[LDA+SOC] MnRh2Ga [Fm-3m, cubic], -1.5% [001] uniaxial strain: density of states within about 0.2 eV of the Fermi level = 0.615 states/eV per atom, largest spin moment on one atom = 3.278 μB, largest orbital moment on one atom, in size = 0.037 μB
[SG4] Mg2Sc2Au3Zn [P-4m2, tetragonal]: density of states within about 0.2 eV of the Fermi level = 0.505 states/eV per atom
[PET-OMat-S (machine-learned potential)] MgCd3SeTe3 [Amm2, orthorhombic]: formation energy = -0.60 eV/atom
[HSE06] CdI2-type GeI2 [P-3m1, trigonal], ε_biax = +0.75% in the (0001) plane: calculated band gap = 2.58 eV; vs measured: unstrained GeI2 (P-3m1): band gap 2.59 eV (optical measurement)
[SevenNet-0 (machine-learned potential)] Mn2CoSn3 [Cmmm, orthorhombic] (remark: without LO-TO splitting): highest zone-center phonon frequency = 219 cm-1
[r2SCAN+D4] Cs5AuSOSe [P4mm, tetragonal] (remark: doubtful): hole mass (harmonic mean over directions) = 2.195 m_e
[PBEsol] Y2PtCu [Amm2, orthorhombic]: density of states within about 0.2 eV of the Fermi level = 0.622 states/eV per atom, mean Fermi velocity = 4.156 10⁵ m/s, shear modulus (Hill average) = 30.45 GPa, Young's modulus (Hill average) = 82.38 GPa, Poisson's ratio (Hill average) = 0.353, longitudinal speed of sound in a polycrystal = 3.960 km/s
[PET-OMat-S (machine-learned potential)] CsBiIn2Br6 [R3, rhombohedral]: shear modulus (Hill average) = 1.94 GPa, Young's modulus (Hill average) = 5.50 GPa, elastic constant C11 = 13.34 GPa, elastic constant C12 = 11.38 GPa, elastic constant C13 = 8.86 GPa, elastic constant C33 = 13.42 GPa
[optB88-vdW] rhombohedral Al4C3, [1-100] axis strained by -4.5%, remaining dimensions unchanged: energy relative to the unstrained cell = 26.05 meV/atom, uniaxial stress, positive in tension = -16.53 GPa
[HSE06] MgTa2O6 [Amm2, orthorhombic]: calculated band gap = 5.46 eV; vs measured: MgTa2O6 (P42/mnm): optical gap 4.28 eV (at an unstated temperature, from the absorption edge in transmission, on a single crystal)
[PBEsol] Li2CdI4 [P-42m, tetragonal], ε_biax = -1.2% in the (001) plane: static dielectric constant = 5.8
[HSE06] B4N2PAs [R3m, rhombohedral], -0.5% [0001] uniaxial strain: calculated smallest direct gap = 1.629 eV, energy relative to the unstrained cell = 0.417 meV/atom, uniaxial stress, positive in tension = -2.960 GPa
[r2SCAN] ZnScSe2 [R-3m, rhombohedral]: calculated band gap = 0.00 eV
[PBEsol] SbNbO4 [Cmc21, orthorhombic], ε_biax = -1.6% in the (001) plane: volume = 13.6 Å³/atom; vs measured: unstrained SbNbO4 (Pna21): volume 13.47 Å³/atom (diffraction)
[HSE06] Fe2Pd3Cu [P4/mmm, tetragonal] (remark: doubtful: the run may have ended in a false, metastable or unconverged electronic or spin state): lowest optical phonon at the zone centre (negative if imaginary) = -217.5 cm⁻¹
[HSE06] stannite Cu2ZnSiTe4 [I-42m, tetragonal]: calculated band gap = 1.02 eV; vs measured: band gap 1.47 eV (tetragonal)
[PBEsol] BaAg3Si [R3m, rhombohedral]: density of states within about 0.2 eV of the Fermi level = 0.350 states/eV per atom
[rigid-ion Morse (force field)] Mg4ZnO5 [R-3m, rhombohedral] (remark: without LO-TO splitting): highest zone-center phonon frequency = 719 cm-1
[WC] Cu3AsSe2S2 [Cmm2, orthorhombic]: calculated band gap = 0.00 eV
[r2SCAN+rVV10] TaZrSi [I4/mmm, tetragonal]: volume = 17.5 Å³/atom
[PBEsol] RhCu2Al [P4/mmm, tetragonal]: formation energy = -0.44 eV/atom
[MGGAC] LaPtGe3 [I4mm, tetragonal]: calculated band gap = 0.00 eV
[SevenNet-l3i5 (machine-learned potential)] Pt2Cu3Al3 [P-62m, hexagonal]: shear modulus (Hill average) = 31.03 GPa, Young's modulus (Hill average) = 85.23 GPa, elastic constant C11 = 158.4 GPa, elastic constant C12 = 112.4 GPa, elastic constant C13 = 79.22 GPa, elastic constant C33 = 155.9 GPa
[Stillinger-Weber (force field)] Zn5STe4 [I-4m2] (remark: without LO-TO splitting): highest zone-center phonon frequency = 406 cm-1
[HSE06] Hf2RhCu [P4/mmm]: density of states within about 0.2 eV of the Fermi level = 0.734 states/eV per atom, mean Fermi velocity = 4.049 10⁵ m/s
[PET-OMAD-S (machine-learned potential)] In3AlAs2Sb2 [P3m1]: volume = 29.9 Å³/atom
[HSE06] Ca3As2P [P-62m, hexagonal], [0001] axis strained by +1.5%, remaining dimensions unchanged: calculated smallest direct gap = 1.662 eV, energy relative to the unstrained cell = 1.868 meV/atom, uniaxial stress, positive in tension = 1.538 GPa
[TASK] TiAuIn [F-43m]: calculated band gap = 0.66 eV
[MACE-MPA-0 (machine-learned potential)] Cd2SnSSe2 [P3m1], on the lattice of Cd2ZnSSe2 (remark: without LO-TO splitting): highest zone-center phonon frequency = 281 cm-1
[PET-MAD-S 1.6 (machine-learned potential)] NbW2RuN4 [P3m1, trigonal]: shear modulus (Hill average) = 121.9 GPa, Young's modulus (Hill average) = 318.1 GPa, elastic constant C11 = 388.4 GPa, elastic constant C12 = 190.5 GPa, elastic constant C13 = 190.2 GPa, elastic constant C33 = 557.0 GPa
[WC] CsBiSeS [Cm] (remark: doubtful: it includes the strain energy of another functional's geometry): energy of mixing from CsBiSe2 and CsBiS2 in the R3m structure = 5.149 meV/atom
[r2SCAN] Ba2CaAl [P4/mmm, tetragonal]: density of states within about 0.2 eV of the Fermi level = 0.784 states/eV per atom, mean Fermi velocity = 3.467 10⁵ m/s, Drude plasma energy (mean over directions) = 2.851 eV, Drude plasma energy (in the basal plane) = 3.183 eV, Drude plasma energy (along c) = 2.031 eV, resistivity times mean free path, ρλ (mean over directions) = 26.22 10⁻¹⁶ Ω m²